* CoIrF6 [P-3]: DFT-PBEsol volume 11.7 Å³ per atom
* Mg5SnSTeSe4 [Cm, no. 8]: DFT-PBEsol volume 21.9 Å³ per atom
* AgAl2S4 [P-42m, no. 111]: DFT-PBEsol volume 21.2 Å³ per atom
* TiCr2NbO8 [C222, no. 21], at 1.5 GPa: DFT-PBEsol volume 11.2 Å³ per atom
* MnFeNi6 [P4/mmm, no. 123], at 8 GPa: DFT-PBEsol volume 10.3 Å³ per atom
* Au3Sb [Pm-3m, no. 221]: DFT (r2SCAN) volume 19.4 Å³ per atom
* MgPd6Al [P4/mmm, no. 123]: DFT (r2SCAN) volume 14.9 Å³ per atom
* Ni12AlP3 [P4/mmm, no. 123], (100) in-plane biaxial strain of +1.6%: DFT-PBEsol volume 10.5 Å³ per atom
* TaMo3Se8 [P-6m2, no. 187]: r2SCAN+D3(BJ) volume 20.9 Å³ per atom
* WRuIr2O8 [Cmm2, no. 35], uniaxial [100] strain of +1%: DFT-PBEsol volume 10.8 Å³ per atom
* Rb3FeH6 [Fm-3m, no. 225]: DFT (LDA) volume 14.5 Å³ per atom
* chalcopyrite cadmium tin arsenide [I-42d, no. 122], (001) in-plane biaxial strain of -1.5%: AM05 volume 28.3 Å³ per atom
* HfVO4 [I41md, no. 109]: MACE-MPA-0 (machine-learned potential) volume 11.6 Å³ per atom
* C22H8S6 [P-1], at 0.5 GPa: rVV10 (remark: doubtful: the cell isn't fully relaxed) volume 11.6 Å³ per atom; vs experiment: C22H8S6 (P-1) at ambient pressure: volume 12.17 Å³/atom (298 K, diffraction)
* Ru3Ni [I4/mmm, no. 139], at 2 GPa: DFT (r2SCAN) volume 12.8 Å³ per atom
* TiIn2AlO6 [R3, no. 146]: DFT (r2SCAN) volume 11.0 Å³ per atom